Calculated properties

MnCo3 (space group Fm-3m, no. 225) by DFT-r2SCAN => net spin moment 2.27 μ_B/atom [experimental value: Co0.75Mn0.25 (alloy, Fm-3m): saturation moment per atom 0.5 μB (magnetisation)]
Ni2CuH3 (space group I4/mmm) by DFT-r2SCAN => net spin moment 0.00 μ_B/atom
HfZrO2S2 (space group P21, no. 4) by DFT-r2SCAN => net spin moment 0.00 μ_B/atom
Li31MnO8SeCl15 (space group P2, no. 3) by DFT-r2SCAN (remark: the magnetic order is undecided) => net spin moment 0.09 μ_B/atom
TiNbN2 (space group P63/mmc) by DFT-r2SCAN (remark: the magnetic order is undecided) => net spin moment 0.09 μ_B/atom
MnFeOs2 (space group Cmcm, no. 63) by DFT-r2SCAN => net spin moment 0.02 μ_B/atom
Ba3GeO (space group Cmcm, no. 63) by DFT-PBEsol => net spin moment 0.00 μ_B/atom
Sr5Nb14O28 (space group P-6) by DFT-r2SCAN => net spin moment 0.00 μ_B/atom